Computed values

## EuAgSeF [P4/nmm], +1% [110] uniaxial strain
r²SCAN results
volume per atom: 20 Å3/atom
expt.: unstrained EuAgSeF (P4/nmm): volume 19.89 Å³/atom (293 K, diffraction)

## ordered Mg0.25Cd0.25Hg0.5Se [Cm]
r²SCAN results
volume per atom: 29 Å3/atom

## Nb3Al5As [C2]
GGA-PBEsol results
volume per atom: 16 Å3/atom

## Ta4Pt [Fmmm]
r2SCAN+D3(BJ)+SOC results
volume per atom: 17 Å3/atom

## NaLuSe2 [R-3m]
HSE results
volume per atom: 25 Å3/atom

## ordered CdS0.25Se0.75 [I-42m]
Stillinger-Weber (force field) results
volume per atom: 27 Å3/atom

## SrCuGe [P63/mmc]
optB88-vdW results
volume per atom: 24 Å3/atom

## TaPt [Pmma]
SG4 results
volume per atom: 16 Å3/atom

## LiAgAl2Se4 [I-42m]
r²SCAN results
volume per atom: 24 Å3/atom

## TiN [R3m]
r²SCAN results
volume per atom: 10 Å3/atom
expt.: TiN (Fm-3m): volume 9.49 Å³/atom (diffraction)

## ZnCdHfO4 [Amm2]
r2SCAN+D3(BJ)-ATM results
volume per atom: 13 Å3/atom

## HfTiVN3 [P3m1], -1.6% biaxial strain in the (0001) plane
PET-OMat-S (machine-learned potential) results
volume per atom: 10 Å3/atom

## MgLa2Y [P4mm]
MACE-MPA-0 (machine-learned potential) results
volume per atom: 33 Å3/atom

## Cs2NaZnF6 [Fm-3m]
SevenNet-0 (machine-learned potential) results
volume per atom: 17 Å3/atom

## ordered LiMg0.5Zn0.5As [P-4m2]
rev-vdW-DF2 results
volume per atom: 19 Å3/atom

## C3S2 [Cmce]
LDA results
remark: doubtful: it relaxed to a cell whose proportions differ from the given one's by over 8%
volume per atom: 18 Å3/atom

## body-centered cubic Sr
GGA-PBEsol results
volume per atom: 51 Å3/atom
expt.: Sr (Fm-3m): volume 56.32 Å³/atom (diffraction)

## NaAgC2 [P-6m2]
GGA-PBEsol results
volume per atom: 22 Å3/atom

## ordered CdSe0.25Te0.75 [I-42m]
HISS+SOC results
volume per atom: 33 Å3/atom

## BeHgGeTe4 [I-4]
SevenNet-0 (machine-learned potential) results
volume per atom: 31 Å3/atom

## Hf2TiAg [P4/mmm]
r2SCAN-L results
volume per atom: 20 Å3/atom

## HfZr2Ag [P4/mmm]
GGA-PBEsol results
volume per atom: 21 Å3/atom

## Al2CrN3 [C2/m]
PBE0 results
volume per atom: 8 Å3/atom

## CuTiSn [P63mc]
GGA-PBEsol results
volume per atom: 16 Å3/atom